Computed values

Crystal, Space group, Case, Functional, Remark, Result, observed
NiAs-type nickel monosulfide, -, -, PBEsol, -, mean atomic volume 12.7 Å^3/atom, volume = 13.60 Å³/atom (diffraction)
Mo3Nb, "Fm-3m, cubic", "(110) facet, 6.7 Å thick layer", PBEsol, -, surface energy σ 3.15 J/m^2, -
Al2As3In, "P1, triclinic", "neutral Al-on-In antisite defect (site 2 of 2), relative to the pure elements, supercell of 24 atoms", optPBE-vdW, doubtful: it includes the strain energy of another functional's geometry, energy of formation -0.96 eV, -
CaSe8Y6, "Fm-3m, cubic", "neutral vacant Y site, relative to the pure elements, supercell of 60 atoms", r2SCAN, doubtful, energy of formation 1.09 eV, -
CsLi2Sb, "Pmmn, orthorhombic", "Sn on the Sb site, 1 in every 8 substituted", HISS, "doubtful: the run may have ended in a false, metastable or unconverged electronic or spin state", calculated widest gap in the density of states around EF 0.745 eV; largest atomic spin magnetic moment 0.235 μ_B, -
RhCu5, -, "(010) film, about 7 Å thick, with Ag for the outermost Cu", PBEsol, -, workfunction 4.69 eV, -
ordered W0.25Mo0.75Se2, "P-6m2, hexagonal", "Sc on the W site, 1 in every 4 substituted", r2SCAN+D3(BJ)-ATM, doubtful: the cell isn't fully relaxed, total spin magnetic moment of the cell 0.251 μ_B; largest atomic spin magnetic moment 0.046 μ_B, -
HfZrZn4, Immm, -, PET-OMAD-S (machine-learned potential), -, bulk elastic modulus 106 GPa, -